rSCAN run on ZrHf3O8 [C222] finished: mean electron mass = 0.66 m_e
GGA-PBE run on cubic Li₂O [Fm3̄m, No. 225] (remark: without LO-TO splitting) finished: top optical phonon = 522 cm-1; vs measured: highest zone-centre phonon = 520 cm⁻¹ (antifluorite, powder, Raman spectroscopy)
GGA-PBEsol run on corundum V2O3 [R-3c], -2.4% uniaxial strain along [0001] finished: lattice constant a = 4.821 Å, lattice constant c = 13.89 Å, density = 5.342 g/cm³, mean distance to the nearest neighbour = 1.940 Å, shortest distance from O to its first shell of neighbours = 1.940 Å, longest distance from O to its first shell of neighbours = 2.010 Å; vs measured: unstrained V2O3 (R-3c): density = 4.87 g/cm³ (293 K); unstrained V2O3 (corundum, R-3c): a = 4.952, c = 14.005 Å (298 K)
GGA-PBE run on cubic FeSr₂I₆ [Fm3̄m, No. 225] finished: volume = 35 Å³/atom
GGA-PBE run on rhombohedral ordered HgSe₀.₅Te₀.₅ [R3m, No. 160] (remark: doubtful) finished: shear modulus (Hill average) = 12.32 GPa, Young's modulus (Hill average) = 33.32 GPa, elastic constant C11 = 57.58 GPa, elastic constant C12 = 29.16 GPa, elastic constant C13 = 24.96 GPa, elastic constant C33 = 64.36 GPa
r²SCAN run on trigonal ordered Ga₀.₅Al₀.₅P [P3m1, No. 156], pressurized to 8 GPa finished: lowest optical phonon at the zone centre (negative if imaginary) = 64.28 cm⁻¹
PBE+U run on cubic TaFeBa₂O₆ [Fm3̄m, No. 225] finished: volume = 14 Å³/atom
SevenNet-0 (machine-learned potential) run on tetragonal Co₃Fe₁₃ [P4/mmm, No. 123], -3% biaxial strain parallel to (001) finished: volume = 12 Å³/atom
MACE-MPA-0 (machine-learned potential) run on rhombohedral GaP [R3̄m, No. 166], (0001) plane strained biaxially by +1.5%, remaining dimensions unchanged finished: energy relative to the unstrained cell = 5.503 meV/atom, mean in-plane stress, positive in tension = 2.670 GPa
PET-OMAD-S+D3(BJ) (machine-learned potential) run on Au5HI4 [I4/mmm] finished: volume = 28 Å³/atom
GGA-PBE run on tetragonal In₃Ni [P4/mmm, No. 123] (remark: doubtful) finished: density of states within about 0.2 eV of the Fermi level = 0.496 states/eV per atom
PET-OMAD-S+D3(BJ) (machine-learned potential) run on trigonal SnNCl [P3m1, No. 156], -3% axial strain in the [11̄00] direction finished: volume = 17 Å³/atom
Stillinger-Weber (force field) run on cubic ordered HgTe₀.₂₅Se₀.₇₅ [P4̄3m, No. 215] finished: longitudinal speed of sound in a polycrystal = 2.965 km/s, transverse speed of sound in a polycrystal = 1.455 km/s, elastic Debye temperature = 157.5 K
PET-OMat-S (machine-learned potential) run on tetragonal Al₄ZnPd [I422, No. 97] finished: volume = 16 Å³/atom
GGA-PBEsol run on monoclinic Ga₃P₂Sb [P2/m, No. 10] finished: density of states within about 0.4 eV of the Fermi level = 0.465 states/eV per atom
GGA-PBEsol run on rhombohedral Pb₂Si₃CGe₄ [R3m, No. 160], pressurized to 3 GPa finished: change in volume = -4.298 %